Simulation summary

With GGA-PBE, we obtain for ZrFe2BaO6 (P4/mmm, no. 123) (remark: doubtful: it includes the strain energy of another functional's geometry) a ΔHf of -1.93 eV atom⁻¹. With r²SCAN, we obtain for Zr2GeSiTe8 (Pmmm, no. 47) a ΔHf of -0.30 eV atom⁻¹. Calculations on MgPbSSe (P-6m2, no. 187) with PBE+D3(BJ) yield a ΔHf of -0.68 eV atom⁻¹. Calculations on NbMgO3 (Pm-3m, no. 221) with DFT-LDA yield a ΔHf of -2.43 eV atom⁻¹. Calculations on WTaCSi (R3m) with PW91 (remark: doubtful: it includes the strain energy of another functional's geometry) yield a ΔHf of -0.14 eV atom⁻¹. With GGA-PBEsol, we obtain for orthorhombic PtSi (Pnma) a ΔHf of -0.74 eV atom⁻¹. As measured, PtSi (Pnma) has a formation enthalpy of -120 kJ/mol (298.15 K). With PET-OMAD-S (machine-learned potential), we obtain for Ti2Ge (Fd-3m, no. 227) a ΔHf of -0.05 eV atom⁻¹. With GGA-PBEsol, we obtain for CuCdCl4 (I-4, no. 82) a ΔHf of -0.77 eV atom⁻¹. With revPBE, we obtain for Ba2LaAl3O9 (P-3m1) (remark: doubtful: it includes the strain energy of another functional's geometry) a ΔHf of -2.66 eV atom⁻¹. Calculations on WTiTe8 (P422, no. 89) with revPBE (remark: doubtful: it includes the strain energy of another functional's geometry) yield a ΔHf of -0.10 eV atom⁻¹. With RPBE, we obtain for Co2AgLiO4 (C2/m, no. 12) a ΔHf of -0.88 eV atom⁻¹. Calculations on Ti2HfZrSi4 (Pmmm, no. 47) with BLYP (remark: doubtful: it includes the strain energy of another functional's geometry) yield a ΔHf of -0.27 eV atom⁻¹. With r²SCAN, we obtain for Ta6WGe7 (C2/m) a ΔHf of 0.06 eV atom⁻¹. With PET-OMat-S (machine-learned potential), we obtain for Ni3PdGeSi3 (Pm, no. 6) a ΔHf of -0.42 eV atom⁻¹. Calculations on Zn4MgS5 (R3m, no. 160) with GGA-PBE yield a ΔHf of -0.92 eV atom⁻¹. With GGA-PBE, we obtain for a sheet of iron oxychloride (remark: not the ground state; doubtful: it includes the strain energy of another functional's geometry) a ΔHf of -0.93 eV atom⁻¹. With MACE-MPA-0+D3(BJ) (machine-learned potential), we obtain for lithium hydroxide (Cmcm, no. 63) a ΔHf of -1.67 eV atom⁻¹. In experiments on LiOH (P4/nmm), the formation enthalpy is -487.4 kJ/mol (powder, 298.15 K, solution calorimetry in water). With GGA-PBE, we obtain for zirconium silicate (R-3m, no. 166) a ΔHf of -2.87 eV atom⁻¹. Experiment gives ZrSiO4 (phase not stated) a formation enthalpy of -2036 kJ/mol (298 K). Calculations on In3SbPAs (P3m1, no. 156) with PET-OMAD-S+D3(BJ) (machine-learned potential) yield a ΔHf of -0.05 eV atom⁻¹. Calculations on CaZnGeBi2 (P-6m2, no. 187) with rev-vdW-DF2 yield a ΔHf of -0.13 eV atom⁻¹. With PET-OMAD-S (machine-learned potential), we obtain for NbTaN2 (P-6m2, no. 187) a ΔHf of -1.32 eV atom⁻¹. Calculations on Ge2SbGaTe5 (P3m1, no. 156) (P3m1-type order, 10% pairs of dissimilar atoms) with GGA-PBE (remark: doubtful: it includes the strain energy of another functional's geometry) yield a ΔHf of -0.11 eV atom⁻¹. With SevenNet-l3i5 (machine-learned potential), we obtain for LiLaRu2O6 (P4/mmm) a ΔHf of -1.60 eV atom⁻¹. With GGA-PBEsol, we obtain for HZO (P4/nbm, no. 125) a ΔHf of -3.54 eV atom⁻¹.